C14H18O4 (#4) / hybrid DFT (HSE06) / calculated direct band gap: 4.37 eV / calculated E_gap with SO coupling: 4.37 eV
Fe2TiO5 (Cmcm) / hybrid DFT (HSE06) / calculated direct band gap: 3.56 eV [experimental value: Fe2TiO5 (alloy, Cmcm): smallest direct gap = 2.16 eV (diffuse reflectance)]
C6H12CuN6O10 (P-1) / r²SCAN+U+rVV10 / calculated direct band gap: 2.17 eV
F5 Ga1 K2 (#12) / hybrid DFT (HSE06) / calculated direct band gap: 8.34 eV / calculated E_gap with SO coupling: 8.33 eV